Computed values

## tetragonal K₂Li₂SSe (P4mm)
HSE06+BSE results
589 nm refractive index with excitonic contributions included: 2.218

## trigonal silicon carbide (P3m1), +1.5% equibiaxial strain in (112̄0)
PET-OMAD-S (machine-learned potential) results
softest optical mode frequency at q = 0 (negative if unstable): 159.8 cm⁻¹

## Hf3ZnAl3Si2 (P-62m)
DFT (PBEsol) results
electron-phonon resistivity at 300 K: 75 μΩ cm

## rhombohedral CsRbK₂ZnP₂ (R3m)
DFT (r2SCAN) results
V/N: 38 Å³ per atom

## ZnIn2SnN4 (I-4)
MACE-MPA-0 (machine-learned potential) results
softest optical mode frequency at q = 0 (negative if unstable): 118.4 cm⁻¹

## cubic RhNi₇ (Fm3̄m)
DFT (r2SCAN) results
D_calc: 9.645 g/cm^3
average nearest-neighbor distance: 2.501 Å
unit cell dimension a: 7.073 Å
mean distance d_avg of the 12 nearest atoms from the Ni site: 2.501 Å

## trigonal Zn₂Cd₄SeTe₅ (P3m1)
DFT (r2SCAN) results
remark: without LO-TO splitting
highest optical phonon frequency at Γ: 216 cm⁻¹

## tetragonal Cd₂Hg₂ZnS₅ (I4̄m2)
r2SCAN+rVV10 results
V/N: 24 Å³ per atom

## monoclinic SiSn (Cm), P = 1.5 GPa
PET-OMat-S (machine-learned potential) results
softest optical mode frequency at q = 0 (negative if unstable): 50.90 cm⁻¹

## Na2Ga2O2SSe (Pm)
hybrid DFT (HSE06) results
calculated E_g: 3.5 eV

## RbGaH4 (F-43m)
DFT (r2SCAN) results
static relative permittivity: 5

## hexagonal AgCuAl₂O₄ (P6̄m2), -2.4% equibiaxial strain in (0001)
M06-SX results
calculated lowest direct band-gap energy E_dir: 3.844 eV

## tetragonal ScAg₂Ga (P4/mmm)
optB88-vdW results
ΔE_f: -0.2 eV per atom

## Cd3HgO4 (Pm-3m)
hybrid DFT (HSE06) results
V/N: 13 Å³ per atom

## rhombohedral SnPb₄Se₂Te₃ (R3m)
hybrid DFT (HSE06) results
ΔE_f: -0.5 eV per atom

## tetragonal yttrium niobate (I4₁/amd)
PET-MAD-S 1.6+D3(BJ) (machine-learned potential) results
softest optical mode frequency at q = 0 (negative if unstable): 67.41 cm⁻¹
lattice thermal conductivity (κ_xx + κ_yy + κ_zz)/3 at room temperature: 3.869 W/(m·K)
lattice thermal conductivity κ_⊥ (normal to c) at room temperature: 3.371 W/(m·K)
c-axis phonon thermal conductivity κ_ph at room temperature: 4.867 W/(m·K)
isotopically pure lattice thermal conductivity κ_pure at room temperature, averaged over x, y and z: 3.872 W/(m·K)

## alpha-quartz silica
rSCAN results
V/N: 13 Å³ per atom
experiment: volume 12.56 Å³/atom (298 K, diffraction)

## cubic RhAsSe (P2₁3)
DD-RSH-CAM+SOC results
calculated lowest direct band-gap energy E_dir: 1.739 eV

## cubic TiAgCuSn (F4̄3m)
DFT (PBEsol) results
remark: without LO-TO splitting
highest optical phonon frequency at Γ: 177 cm⁻¹

## chalcopyrite cadmium germanium arsenide (I4̄2d)
HISS results
calculated E_g: 0.9 eV
experiment: band gap 0.57 eV

## 3C-aluminum nitride
GW (G0W0 from HSE06) results
calculated lowest direct band-gap energy E_dir: 6.489 eV
experiment: AlN (F-43m): smallest direct gap 5.93 eV (film, spectroscopic ellipsometry)

## tetragonal ZnAl₂GeN₄ (I4̄2m)
r2SCANh results
calculated E_g: 4.1 eV

## LaScAu2Ga2 (C2/m)
DFT (r2SCAN) results
average DOS within approximately ±0.4 eV of the Fermi level: 0.469 states/eV per atom
highest Gamma-point phonon wavenumber of the calculated cell: 238.3 cm⁻¹

## tetragonal Na₂MnSnS₄ (I4̄), +2% equibiaxial strain in (001)
hybrid DFT (HSE06) results
total magnetic moment per atom: 0.0 Bohr magnetons per atom